Q: What does GLLB-SC give for tetragonal tellurium dioxide (space group P4₂/mbc, no. 135)?
A: The calculated smallest direct gap is 5.693 eV.
In experiments on TeO2 (alpha-TeO2 (paratellurite), P41212), the smallest direct gap is 3.79 eV (powder, diffuse reflectance spectroscopy).

Q: What does HSE06 give for orthorhombic lithium magnesium nitride (space group Pnma, no. 62)?
A: The calculated smallest direct gap is 3.510 eV.
In experiments on LiMgN (alloy, Fm-3m), the band gap is 3.3 eV.

Q: What does DD-PBE0+SOC give for orthorhombic Pb₃SeTe₂ (space group Immm, no. 71) (on the lattice of Ba3SeTe2)?
A: The calculated smallest direct gap is 0.389 eV.

Q: What does HSE06 give for orthorhombic ordered In₀.₈Al₀.₂P₀.₆Sb₀.₄ (space group Imm2, no. 44)?
A: The calculated smallest direct gap is 0.726 eV.

Task: estimate the r²SCAN+D3(BJ)+SOC result for monoclinic ordered Hg₀.₅Cd₀.₅S (space group Cm, no. 8).
Answer: calculated smallest direct gap 0.625 eV

Task: estimate the PBE0+SOC result for CdIn2S4 (space group I-42m) (+1.5% shear strain between [001] and [100]).
Answer: calculated smallest direct gap 2.998 eV
Experimentally, unstrained CdIn2S4 (Fd-3m) has a smallest direct gap of 2.62 eV (300 K, absorption).

Task: estimate the M11-L result for B2PSb (space group R3m) (+2% uniaxial strain along [11-20], other dimensions held).
Answer: calculated smallest direct gap 0.883 eV

Q: What does HSE06 give for Sr3CaBr8 (space group I4/mmm) (+3% uniaxial strain along [001], other dimensions held)?
A: The calculated smallest direct gap is 5.117 eV, the energy relative to the unstrained cell is 5.607 meV/atom and the uniaxial stress, positive in tension is 1.759 GPa.

Q: What does HSE06 give for NaAlTe2 (space group P-3m1)?
A: The calculated smallest direct gap is 1.851 eV.

Q: What does PBEsol+D3 give for orthorhombic Li₂SiSSe₂ (space group Cmc2₁, no. 36)?
A: The calculated smallest direct gap is 2.416 eV.

Task: estimate the HSE06 result for wolframite-type indium tantalate (+0.5% uniaxial strain along [010]).
Answer: calculated smallest direct gap 5.542 eV

Task: estimate the HSE06 result for Al3NPAs (space group Imm2).
Answer: calculated smallest direct gap 1.212 eV